| Crystal | Symmetry | Case | experiment | Functional | Remark | Result |
|---|---|---|---|---|---|---|
| InGa$_{3}$SbAs$_{3}$ | No. 25 | - | - | PET-OMAD-S+D3(BJ) (machine-learned potential) | - | formation energy -0.16 eV atom⁻¹ |
| TaW$_{2}$MoS$_{8}$ | No. 25 | -3% uniaxial strain along [100] | - | DFT-LDA | - | DOS within ~0.4 eV of E$_{F}$ 0.276 states/eV per atom; energy relative to the unstrained structure 12.11 meV per atom; uniaxial stress σ (positive in tension) -7.922 GPa |
| BP | No. 194 | - | BP (F-43m): volume 11.77 Å³/atom (diffraction) | DFT-LDA | - | average volume per atom 15.5 Å³/atom |
| PtSnWTe6 | P3m1 | - | - | rev-vdW-DF2 | - | formation energy -0.04 eV atom⁻¹ |
| ScNiP | No. 216 | - | - | HSE06 hybrid DFT | - | calculated lowest direct bandgap 1.667 eV |
| W$_{2}$NbGe$_{2}$Si$_{4}$ | No. 12 | - | - | MS2 | - | DOS within ~0.2 eV of E$_{F}$ 0.280 states/eV per atom |
| rutile NbO$_{2}$ | - | at 6 GPa | - | revPBE | - | DOS within ~0.2 eV of E$_{F}$ 0.507 states/eV per atom |
| YGa$_{3}$ | No. 221 | - | - | LAK | - | calculated bandgap energy 0.00 eV |
| NaNbSe$_{2}$ | No. 194 | +2.4% biaxial strain in the (0001) plane | unstrained NaNbSe2 (P63/mmc): volume 20.10 Å³/atom (diffraction) | vdW-DF-cx | - | average volume per atom 21.1 Å³/atom |
| ordered Ge$_{0.25}$Si$_{0.75}$ | No. 11 | at 4.5 GPa | Ge0.25Si0.75 (diamond-type random alloy, Fd-3m): highest zone-centre phonon 502 cm⁻¹ (film, 300 K, Raman scattering) | PET-OMat-S (machine-learned potential) | without LO-TO splitting | maximum zone-center phonon frequency (no LO-TO splitting) 517 1/cm |
| Hf$_{2}$SnO$_{6}$ | No. 164 | - | - | r²SCAN+rVV10 | - | average electron effective mass 0.61 mₑ |
| La$_{2}$CoIrO$_{6}$ | No. 14 | - | - | PBE+U | - | net magnetic moment μ 0.40 μ_B/atom |